Computed values

ZnCdSe$_{2}$ (space group Cm, monoclinic) by PBEsol → calculated E$_{gap}$ 0.8 eV [observed: ZnCdSe2 (alloy, F-43m): band gap = 2.1 eV (experimental value quoted from Adachi's 2009 compilation)]
rock salt tantalum carbide(001) slab, film 11.2 angstroms in thickness by SCAN (remark: doubtful: it includes the strain energy of another functional's geometry) → E$_{surf}$ 1.7 J/m2 [observed: TaC (phase not stated): mean surface energy = 1.29 J/m² (1373 K)]